Calculated properties

SiGe in P63/mmc was studied in rVV10 (remark: doubtful: it includes the strain energy of another functional's geometry), where its energy relative to the I-4m2 structure equals 7.75 meV/atom. Within RPBE, RbBaI<sub>3</sub> in Pnma (remark: doubtful: it includes the strain energy of another functional's geometry) is found to have a formation energy of -1.7 eV/atom. KNa<sub>2</sub>SbI<sub>6</sub> in P4/m was studied in DFT-PBE, where its electron effective mass equals 0.13 m_e. Within rev-vdW-DF2, FeNbO<sub>2</sub>Se<sub>2</sub> in P2/m (alternating spin-up and spin-down (010) planes) is found to have a calculated band gap of 0.0 eV. Mg3GeO4 in Cm (at 9 GPa) was studied in rev-vdW-DF2, where its lattice constant a equals 4.197 Å, its lattice constant b equals 4.148 Å, its lattice constant c equals 9.390 Å, its density equals 4.329 g/cm³, its mean distance to the nearest neighbour equals 1.993 Å and its shortest distance from Mg to its first shell of neighbours equals 1.953 Å. Pt<sub>2</sub>Ni<sub>3</sub>Cu<sub>5</sub> in C2/m was studied in PET-OMat-S (machine-learned potential), where its formation energy equals -0.1 eV/atom. An atomically thin sheet of ScTeCl was studied in DFT-PBE, where its ionization potential equals 6.9 eV. RhCoAs in Pnma was studied in DFT (LDA), where its density of states within about 0.4 eV of the Fermi level equals 0.888 states/eV per atom and its largest spin moment on one atom equals 0.000 μB. Within DFT-PBEsol, In7AlN3Sb5 in P3m1 is found to have a calculated band gap of 0.0 eV. An atomically thin sheet of Hf<sub>2</sub>TiS<sub>3</sub>Se<sub>3</sub> (cell parameters taken from Hf<sub>2</sub>ZrS<sub>3</sub>Se<sub>3</sub>) was studied in DFT-PBE, where its ionization potential equals 5.8 eV. ZrGeO<sub>4</sub> in Pmmm was studied in DFT-PBE, where its calculated band gap equals 0.8 eV. Within DFT-r2SCAN, Sn2GeSi in R3m is found to have a calculated band gap of 0.0 eV. Within DFT-PBEsol, cubic BaZrO<sub>3</sub> in Pm-3m is found to have a volume of 15 Å³/atom. Experiment gives it a volume of 14.73 Å³/atom (diffraction). Within DFT-PBEsol, SnGeSeS<sub>3</sub> in P1 (-1% uniaxial strain parallel to [001]) is found to have an energy relative to the unstrained cell of 0.262 meV/atom and a uniaxial stress, positive in tension of -0.293 GPa. AlB<sub>2</sub>N<sub>3</sub> in P6<sub>3</sub>/mcm was studied in rev-vdW-DF2, where its lowest optical phonon at the zone centre (negative if imaginary) equals -29.47 cm⁻¹. NaMn2InTe4 in I-42m (+3% uniaxial strain along [110]) was studied in DFT-PBE (remark: doubtful), where its hole mass (harmonic mean over directions) equals 1.664 m_e. Ga<sub>4</sub>AlP<sub>4</sub>As in Imm2 (biaxial ε<sub>∥</sub> = -0.8%, (001) plane) was studied in DFT-PBEsol, where its lattice constant a equals 3.850 Å, its lattice constant b equals 3.851 Å, its lattice constant c equals 27.60 Å, its density equals 4.096 g/cm³, its mean distance to the nearest neighbour equals 2.362 Å and its shortest distance from Al to its first shell of neighbours equals 2.363 Å. Within HSE06@PBE, RbLaS2 in R-3m, No. 166 (biaxially strained by +2% in the (0001) plane, cell otherwise fixed) is found to have a calculated smallest direct gap of 3.919 eV. ScB<sub>5</sub>N<sub>6</sub> in R32 was studied in PBE+D3(BJ), where its volume equals 9 Å³/atom. Within DFT-PBE, Mg3SSeTe in P3m1 (at 0.5 GPa) is found to have a volume of 28 Å³/atom. Within DFT-PBE, ZrWC<sub>2</sub> in Pmm2 is found to have a volume of 12 Å³/atom. In<sub>6</sub>P<sub>5</sub>As in P3m1 was studied in revPBE, where its electron effective mass equals 0.04 m_e. TaCo in Pm-3m was studied in DFT-PBE (remark: not the ground state), where its magnetic moment equals 0.9 μB/atom. Sn5STe4 in I4/mmm was studied in DFT-PBE, where its lattice constant a equals 4.466 Å, its lattice constant c equals 31.50 Å, its density equals 6.006 g/cm³, its mean distance to the nearest neighbour equals 3.066 Å, its shortest distance from Te to its first shell of neighbours equals 3.136 Å and its longest distance from Te to its first shell of neighbours equals 3.350 Å. Within MACE-MPA-0 (machine-learned potential), Y2TaNbO8 in C2 is found to have a shear modulus (Hill average) of 62.60 GPa, a Young's modulus (Hill average) of 163.6 GPa, a Poisson's ratio (Hill average) of 0.307, a longitudinal speed of sound in a polycrystal of 5.978 km/s, a transverse speed of sound in a polycrystal of 3.155 km/s and an elastic Debye temperature of 449.4 K. AlGaO<sub>3</sub> in Cm was studied in PBE+rVV10L, where its calculated band gap equals 3.0 eV. When AlGaO3 (alloy, R-3c) is measured, the band gap is 6.45 eV (film, XPS energy-loss onset). Within DFT-PBEsol, MoAl in Cmmm (cell parameters taken from TaAl) is found to have a density of states within about 0.2 eV of the Fermi level of 0.827 states/eV per atom and a mean Fermi velocity of 5.624 10⁵ m/s. Within DFT-r2SCAN, GaB5As6 in Pmm2 is found to have a volume of 15 Å³/atom. Within DFT-PBEsol, TiCoCuAl in P4mm is found to have an elastic constant C13 of 136.5 GPa, an elastic constant C33 of 214.4 GPa, an elastic constant C44 of 101.2 GPa, a Poisson's ratio (Hill average) of 0.308, a longitudinal speed of sound in a polycrystal of 6.265 km/s and a transverse speed of sound in a polycrystal of 3.301 km/s. InGa<sub>3</sub>B<sub>2</sub>P<sub>6</sub> in P3m1 was studied in PET-OMAD-S (machine-learned potential), where its bulk modulus equals 91 GPa. YScO<sub>3</sub> in P6<sub>3</sub>/mmc (biaxial ε<sub>∥</sub> = +2.4%, (10-10) plane) was studied in PET-MAD-S 1.6 (machine-learned potential), where its volume equals 14 Å³/atom. Within PBE+D3(BJ), RbK5Cl6 in C2/m is found to have a calculated band gap of 5.2 eV.